Cu2CoI4 (Fmm2); MACE-MPA-0 (machine-learned potential); bulk modulus: 17 GPa
SrCaMgH6 (P3m1, trigonal); PBEsol; bulk modulus: 51 GPa
GaSeS (P1, triclinic); PBEsol; bulk modulus: 26 GPa
MgCdCu3Sn (P63mc, hexagonal); r2SCAN; bulk modulus: 94 GPa
La3Ru2Ge3 (C2/m, monoclinic); PET-OMat-S (machine-learned potential); bulk modulus: 68 GPa
Fe5Co4Ni (P4/m, tetragonal); MEAM (force field); bulk modulus: 209 GPa
LaSb2O4Cl (P4/mmm, tetragonal); PBEsol; bulk modulus: 79 GPa
Cr3Te4 (R-3), on the lattice of Mo3Te4; PBEsol; bulk modulus: 18 GPa; vs experiment: Cr3Te4 (C2/m): bulk modulus = 43 GPa (powder, synchrotron XRD in diamond anvil cell to 30 GPa)
Sc5PdAl4 (P4/mmm, tetragonal), fixed Sc5PdGa4 cell; PET-OMat-S (machine-learned potential); bulk modulus: 86 GPa
CrPd5Cu2 (I4/mmm, tetragonal); MACE-MPA-0 (machine-learned potential) (remark: not the ground state); bulk modulus: 145 GPa
ordered Ti1.5Zr0.5BiP (P3m1, trigonal); PBEsol; bulk modulus: 115 GPa
Sc2MnIr2NiAl2 (P-4m2, tetragonal); r2SCAN (remark: doubtful); bulk modulus: 151 GPa
TaCoPt2Al4 (P4/mmm, tetragonal); MACE-MPA-0 (machine-learned potential); bulk modulus: 185 GPa
VFe3 (Pm-3m, cubic); PBEsol (remark: doubtful); bulk modulus: 245 GPa
LaAgGa (P63/mmc, hexagonal); PET-OMat-S (machine-learned potential); bulk modulus: 56 GPa
Li2AgIn (F-43m, cubic); PET-OMat-S (machine-learned potential); bulk modulus: 41 GPa
M-dysprosium niobate; PET-OMat-S (machine-learned potential); bulk modulus: 136 GPa
MnCo2PtNi4 (P4/mmm, tetragonal); PBEsol; bulk modulus: 211 GPa
SrCuSe2 (Cmcm, orthorhombic); MACE-MPA-0 (machine-learned potential); bulk modulus: 38 GPa
aluminum (R-3m, rhombohedral); r2SCAN; bulk modulus: 90 GPa; vs experiment: Al (Fm-3m): bulk modulus = 75 GPa (adiabatic)
pyrite-type PbO2 (Pa-3); PBEsol; bulk modulus: 151 GPa; vs experiment: PbO2 (rutile type, P42/mnm): bulk modulus = 175 GPa
Ba4SbAsBr2 (I-4m2, tetragonal); PBEsol; bulk modulus: 27 GPa
beta-cobalt; r2SCAN; bulk modulus: 215 GPa; vs experiment: bulk modulus = 187 GPa (fcc)
Ga7PAs4Sb2 (R3m, rhombohedral); r2SCAN; bulk modulus: 66 GPa